Simulation summary

PET-OMat-S (machine-learned potential) run on Sn5S4Se (I4/mmm) (remark: without LO-TO splitting) finished: top zone-centre optical mode = 206 1/cm
DFT (PBE) run on cubic SrTiO3, +2.4% equibiaxial strain in (110) finished: V/N = 13 Å3/atom; vs lab value: unstrained SrTiO3 (Pm-3m): volume 11.85 Å³/atom (diffraction)
PBE0@PBE run on BiSbSeTe2, sheet, +1.5% biaxial strain in its plane (remark: doubtful) finished: ionization potential (IP) = 5.9 eV
optB88-vdW run on MoAg (Cmmm) finished: V/N = 16 Å3/atom
DFT (PBE) run on β-NaS (P63/mmc), -1% uniaxial strain along [0001] (remark: doubtful) finished: static dielectric constant κ = 8
DFT-LDA run on AlInGa2O6 (R3) finished: computed minimum vertical band gap = 2.976 eV
MACE-MPA-0 (machine-learned potential) run on AuAgMg2 (P4/mmm) (remark: without LO-TO splitting) finished: top zone-centre optical mode = 234 1/cm
MEAM (force field) run on CsCl-type NiAl finished: bulk elastic modulus = 159 GPa; vs lab value: bulk modulus 158 GPa
r2SCAN meta-GGA run on TiV3O8 (Pmm2) finished: largest atomic spin magnetic moment = 0.888 Bohr magnetons
PET-OMat-S (machine-learned potential) run on MnPtNi2 (Pmmm), uniaxially strained by -0.5% along [001] finished: strain energy E_s = 0.203 meV atom⁻¹, uniaxial stress (+ tensile, − compressive) = -1.026 GPa
DFT (PBE) run on NiAgAl2 (R3m), +1.5% biaxial strain in the (0001) plane (remark: doubtful) finished: strain energy E_s = 3.651 meV atom⁻¹
SCAN run on Al3PAs2 (I-4m2), uniaxially strained by +3.6% along [001] finished: V/N = 22 Å3/atom
DFT-LDA run on MgCd2PAs (P3m1) finished: bulk elastic modulus = 70 GPa
GW (G0W0@PBE) run on GaN (P63/mmc) finished: computed energy gap = 2.4 eV; vs lab value: GaN (P63mc): band gap 3.4 eV (bulk)
PET-MAD-S 1.6 (machine-learned potential) run on Y2GaScAs4 (P3m1), pressure: 3 GPa finished: V/N = 27 Å3/atom
revTPSS run on TiCo (P-6m2) finished: density of states within about 0.2 eV of the Fermi energy = 1.366 states/eV per atom, average electron speed at the Fermi level = 2.229 10⁵ m/s